Simulation summary

| crystal | space group | case | experimental value | theory | remark | magnetization M [Bohr magnetons per atom] |
|---|---|---|---|---|---|---|
| Ni6B2Sn5 | P-62m | - | - | PBE | - | 0.00 |
| L12 Fe3Ga | Pm-3m | spins ferromagnetic | - | PBEsol | - | 1.72 |
| VPtTe4 | P2/m | +2% biaxial strain in the (001) plane, other dimensions held | - | PBE+D3(BJ) | - | 0.27 |
| Ba2Cu2CrO5 (barium copper chromium oxide) | Immm, No. 71 | - | - | PBE+U | - | 0.00 |
| TiVO4 | - | sheet, +0.8% biaxial strain in its plane | - | PBE | - | 0.17 |
| Fe2CoNi intermetallic | Fm-3m, No. 225 | under an applied pressure of 6 GPa | - | PBEsol | - | 1.94 |
| antiperovskite Fe3RhN | Pm-3m | - | net moment = 1.66 μB/atom (from the saturation magnetisation) | revPBE | - | 1.81 |
| Co2Cu3Al5 | P4/mmm | on the lattice of Pt2Cu3Al5 | - | r2SCAN | - | 0.14 |
| NaTiNI | R3m | - | - | PBE | - | 0.23 |
| VSeTe | - | atomically thin sheet, under an in-plane biaxial strain of -1% | - | AM05 | - | 0.33 |
| YBiCr2O6 (yttrium bismuth chromium oxide) | R3, No. 146 | ε_biax = +3.6% in the (0001) plane, all other strains zero | - | PBE | - | 0.60 |
| Sr2Ni3O5 (strontium nickel oxide) | Immm, No. 71 | - | - | r2SCAN | - | 0.00 |
| Sr2Fe2OS2F2 | I4/mmm, No. 139 | uniaxial [100] strain of -1% | - | revTPSS | - | 0.88 |
| hexagonal MnTe | - | - | - | PBE | not the ground state | 2.02 |
| AlV2O4 | Fd-3m | - | - | r2SCAN | - | 0.71 |
| MoCr22C6 (molybdenum chromium carbide) | Fm-3m, No. 225 | - | - | PBE | - | 0.00 |
| ScBiFe2O6 (scandium bismuth iron oxide) | R3, No. 146 | biaxially strained by -3% in the (0001) plane | - | LDA | - | 0.58 |
| Ti2CrN3 (titanium chromium nitride) | P-3m1, No. 164 | +4.5% shear, axes [1-100] and [0001] | - | r2SCAN | - | 0.43 |
| Ca2TiRuO6 | P4/mmm | on the lattice of Sr2TiRuO6 | - | rVV10 | - | 0.07 |
| MgCoO2 (magnesium cobalt oxide) | P3m1, No. 156 | - | - | PBE | not the ground state | 0.75 |
| Li2AgVF6 (lithium silver vanadium fluoride) | P21/c, No. 14 | - | - | PBE+U | - | 0.20 |
| MnGeN2 | P3m1, No. 156 | biaxially strained by -1% in the (0001) plane | - | LDA | not the ground state | 0.52 |
| MoSn3S8 (molybdenum tin sulfide) | R-3m, No. 166 | - | - | RPBE | doubtful: the run may have ended in a false, metastable or unconverged electronic or spin state | 0.00 |
| MnS2 (manganese sulfide) | Pnnm, No. 58 | uniaxial [100] strain of -1.5% | - | AM05 | - | 0.00 |
| Pt4GeV | P-6m2, No. 187 | biaxially strained by +1.2% in the (0001) plane | - | r2SCAN | - | 0.32 |
| MnFePt6 | P4/mmm | +2% biaxial strain in the (001) plane | - | PBE | - | 1.11 |
| MnZnPBr | R3m, No. 160 | - | - | rev-vdW-DF2 | - | 1.23 |
| alpha-Na2IrO3 | - | - | - | PBE | - | 0.17 |
| L10 FePt | P4/mmm | +1% biaxial strain in the (001) plane, other dimensions held | unstrained FePt (P4/mmm): net moment = 1.7 μB/atom | r2SCAN | - | 1.80 |
| Hf2VSe6 (hafnium vanadium selenide) | - | atomically thin sheet | - | WC | - | 0.13 |
| Hf2TiVO8 (hafnium titanium vanadium oxide) | Cm, No. 8 | -2.25% [001] uniaxial strain, lateral dimensions fixed | - | PBEsol | - | 0.08 |
| 1T-CrSe2 | - | biaxially strained by -3% in the (0001) plane | - | r2SCAN | - | 0.76 |